Computed values

[PBEsol] Ti8C5 in R-3m: density of states within about 0.4 eV of the Fermi level = 0.494 states/eV per atom
[MEAM (force field)] B2 PdAl, (110) face, thickness t = 10.9 Å: surface energy = 1.47 J/m2
[PBEsol] Hf2TiC3 in P-3m1: bulk modulus = 255 GPa
[PBE] KMo2AgC2 in P-6m2, neutral missing Mo atom (V_Mo), calculated in a cell of 24 atoms: mean outward shift of the defect site's first shell of neighbours = 0.186 Å, largest shift of a host atom = 0.197 Å
[PET-OMAD-S+D3(BJ) (machine-learned potential)] β-silicon nitride: volume = 10.4 Å³/atom; vs lab value: volume = 10.40 Å³/atom (295 K, diffraction)
[PET-MAD-S 1.6 (machine-learned potential)] Al2PSb in Cm: energy of formation = -0.44 eV/atom
[HSE06] GeC (germanium carbide) in P6_3/mmc, freestanding sheet, 1-layer: calculated smallest direct gap = 2.885 eV
[PBEsol] Li2TaNbO6 in R3: volume = 11.1 Å³/atom